Calculated properties

PET-OMat-S (machine-learned potential) predicts that TiPtCo2 [P21/m] has a volume of 13 Å3/atom.

PBEsol gives MoCo [R-3m] (remark: not the ground state) a volume of 13 Å3/atom.

B3LYP predicts that SnCd3S4 [Pm] has an energy at which optical absorption first reaches 10 per micrometre of 3.085 eV, an optical reflectivity at a wavelength of 589 nm of 20.15 %, a refractive index at a wavelength of 589 nm of 2.629, an optical extinction coefficient at a wavelength of 589 nm of 0.000, a refractive index at a wavelength of 193 nm of 2.358 and an optical extinction coefficient at a wavelength of 193 nm of 1.696.

r2SCAN50 gives N [P63/mmc] a computed energy band gap of 13.2 eV. Experiment gives N2 (Pa-3) an optical gap of 8.5 eV (film, 6 K, VUV absorption).

HSE06 gives SrPbHgO2Cl2 [Cm] a mass per unit volume of 6.352 g cm⁻³, a mean nearest-neighbor separation of 2.424 Å, a unit-cell parameter a of 11.94 Å, a unit-cell edge length b of 3.918 Å, a cell length c of 7.858 Å and a β angle of the conventional unit cell of 121.7 deg.

PET-OMat-S (machine-learned potential) predicts that Cs2KCoC6N6 [Fm-3m] has a volume of 24 Å3/atom.

PBEsol gives CoIr [P3m1] a computed energy band gap of 0.0 eV.

r2SCAN+D3(BJ) gives CH3BCl5NSi [P21/m] a volume of 18 Å3/atom. Experimentally, it has a volume of 18.13 Å³/atom (100 K, diffraction).